Calculated properties

1. orthorhombic Co6IrNi5 (space group Cmmm, no. 65): LDA density of states within about 0.4 eV of the Fermi level 1.351 states/eV per atom, spin polarisation near the Fermi level -46.66 %, largest spin moment on one atom 1.602 μB
2. orthorhombic Hf3Se(010) surface (space group Cmcm, no. 63), thickness t = 10.2 Å: r2SCAN+SOC work function 3.80 eV
3. monoclinic La4N2SSe2 (space group C2/m, no. 12): PET-OMat-S (machine-learned potential) shear modulus (Hill average) 24.45 GPa, Young's modulus (Hill average) 63.47 GPa, Poisson's ratio (Hill average) 0.298, longitudinal speed of sound in a polycrystal 3.835 km/s, transverse speed of sound in a polycrystal 2.057 km/s, elastic Debye temperature 234.8 K
4. InGa4BP6 (space group P1), neutral P vacancy (site 4 of 6), 24-atom cell, from the pure elements: r2SCAN defect formation energy 2.69 eV
5. Mo3S2Se8W2, Al substituting for Mo (AlMo) (site 3 of 3) in a sheet, substitution level 1/6: r2SCAN ionization energy 5.35 eV
6. tetragonal Mg4ScZn5(110) surface (space group P4/mmm, no. 123), thickness t = 9.2 Å: AM05 (remark: doubtful: it includes the strain energy of another functional's geometry) surface energy 1.11 J/m2
7. CuInSe2 (space group I-42m): PBEsol hole mass (harmonic mean over directions) 1.936 m_e, shear modulus (Hill average) 8.91 GPa, Young's modulus (Hill average) 23.58 GPa, elastic constant C11 35.76 GPa, elastic constant C12 28.74 GPa, elastic constant C13 11.67 GPa; vs lab value: CuInSe2 (I-42d): shear modulus = 21.81 GPa (polycrystal, 295 K, from pulse-echo speeds of sound), Young's modulus = 58.94 GPa (polycrystal, 295 K, from pulse-echo speeds of sound); CuInSe2 (chalcopyrite, I-42d): hole mass = 0.72 m_e (Burstein-Moss shift)
8. monoclinic chromium phosphorus tetrasulfide (space group C2/m, no. 12): SCAN+rVV10 net moment 0.50 μB/atom
9. orthorhombic molybdenum hemicarbide(010) surface (space group Pnnm, no. 58), thickness t = 13.0 Å: r2SCAN+SOC density of states within about 0.2 eV of the Fermi level 0.620 states/eV per atom
10. Ge2Sn2Se3Te (space group Amm2): rVV10 volume 27.7 Å³/atom
11. trigonal GeIn2STe2(11-20) surface (space group P3m1, no. 156), thickness t = 6.2 Å: HSE06 calculated smallest direct gap 0.392 eV
12. tetragonal Br4Cs2I2Sn(101) surface (space group I4/mmm, no. 139), thickness t = 12.8 Å: r2SCAN+rVV10 surface energy 0.15 J/m2
13. SnZrO3 (space group R-3), neutral Zr interstitial, 40-atom cell: optB88-vdW calculated gap between filled and empty levels 0.689 eV
14. hexagonal Cu2GePd6 (space group P-62m, no. 189), neutral O interstitial (O_i), 27-atom supercell: r2SCAN+D3(BJ) density of states within about 0.4 eV of the Fermi level 0.551 states/eV per atom
15. tetragonal CGeSn2 (space group P-4m2, no. 115): MACE-MPA-0 (machine-learned potential) energy of mixing from SnC and SnGe in the F-43m structure 122.8 meV/atom
16. rhombohedral BaGeRhSr (space group R3m, no. 160), Hf substituting for Sr (HfSr), substitution level 1/7: r2SCAN+SOC density of states within about 0.4 eV of the Fermi level 0.851 states/eV per atom
17. tetragonal Cd6SSe2Te3 (space group P-4m2, no. 115), neutral Se vacancy (VSe), 24-atom cell, chemical potentials of the pure elements: HSE06 (remark: doubtful: it includes the strain energy of another functional's geometry) defect formation energy 2.70 eV
18. monoclinic BaF5La (space group C2/c, no. 15), neutral La antisite on the Ba site (LaBa), 28-atom cell, chemical potentials of the pure elements: r2SCAN defect formation energy 1.66 eV
19. tetragonal As2Ba4O(100) surface (space group I4mm, no. 107), thickness t = 10.1 Å: HSE06 (remark: doubtful: it includes the strain energy of another functional's geometry) surface energy 0.44 J/m2
20. monoclinic AgCl6InK(100) surface (space group C2, no. 5), thickness t = 3.5 Å: r2SCAN surface energy 0.16 J/m2
21. tetragonal Al5NP4 (space group I-4, no. 82), neutral Al vacancy (VAl) (next to 4 P), 30-atom supercell: r2SCAN net spin moment of the cell 3 μB, largest spin moment on one atom 0.286 μB
22. orthorhombic Cu2Rb2STe (space group Amm2, no. 38), neutral Rb vacancy (VRb) (next to 4 Cu, 4 S and 1 Te), 36-atom supercell: r2SCAN+D4 net spin moment of the cell 1 μB, largest spin moment on one atom 0.069 μB
23. tetragonal Hf2PtSi2(100) surface (space group P4/mbm, no. 127), thickness t = 12.6 Å: r2SCAN+SOC calculated band gap 0.00 eV
24. Nb2WCrC2 (space group P4mm), (110) surface, 8.9 Å film: HISS density of states within about 0.2 eV of the Fermi level 0.341 states/eV per atom